First-principles data

compound	space group	case	observed	theory	result
Sc3In2GaN6	P3m1	Ti_In (site 1 of 2), 1 in every 6 substituted	-	DFT (PBEsol)	lattice constant a 3.177 Å; lattice constant c 15.48 Å; mean distance from the doped site to its 6 nearest neighbours 2.160 Å; change in volume per atom -0.830 %
magnesium chloride	-	freestanding sheet	-	DFT (r2SCAN)	lattice constant a 3.608 Å; lattice constant b 6.234 Å; mean distance to the nearest neighbour 2.447 Å; height between the outermost atoms 3.532 Å; mean distance from Cl to its 2 nearest neighbours 2.492 Å
TaWMoN3	R3	Bi_W, +0.75% biaxial strain in the (0001) plane, 1/4 doping	-	DFT (PBE)	lattice constant a 5.068 Å; lattice constant c 8.842 Å; mean distance from the doped site to its 6 nearest neighbours 2.446 Å; change in volume per atom 3.090 %
ordered In0.5Ga0.5P0.75As0.25	Pm	Cd_Ga (site 1 of 2), Cd doping level: 25%	-	DFT (PBEsol)	lattice constant a 6.700 Å; lattice constant b 4.019 Å; lattice constant c 7.071 Å; mean distance from the doped site to its 4 nearest neighbours 2.519 Å; change in volume per atom 2.420 %
ditungsten boride	I4/mcm	-	a = 5.564 Å (tetragonal)	DFT (r2SCAN)	lattice constant a 5.564 Å; lattice constant c 4.767 Å
ScCu2InO4	P-3m1	-	-	DFT (PBEsol)	lattice constant a 3.256 Å; lattice constant c 11.44 Å
YBiAl2O6	R32	Mg_Y, 1 in every 4 substituted	-	DFT (PBE)	lattice constant a 5.341 Å; lattice constant c 12.92 Å; mean distance from the doped site to its 3 nearest neighbours 2.108 Å; change in volume per atom -0.822 %
SnSi2CGe2	Imm2	-	-	DFT (PBEsol)	lattice constant a 3.614 Å; lattice constant b 3.837 Å; lattice constant c 16.45 Å; density 4.834 g/cm³; mean distance to the nearest neighbour 2.226 Å; shortest distance between two atoms 2.029 Å
monoclinic hafnia	-	-	a = 5.116, b = 5.172, c = 5.295 Å (on the paper's own axes)	DFT (PBEsol)	lattice constant a 5.096 Å; lattice constant b 5.177 Å; lattice constant c 5.271 Å
Hf2ZrS4Se2	C2/m	-	-	r2SCAN+D3(BJ)	lattice constant a 13.55 Å; lattice constant b 3.680 Å; lattice constant c 8.745 Å
NbSSe	P-6m2	-	-	PBE+D3(BJ)	lattice constant a 3.361 Å; lattice constant c 12.21 Å
cubic Laves phase HfNi2	-	Pt_Ni, 1 in every 16 substituted	-	DFT (PBE)	lattice constant a 6.961 Å; mean distance from the doped site to its 6 nearest neighbours 2.534 Å; change in volume per atom 1.732 %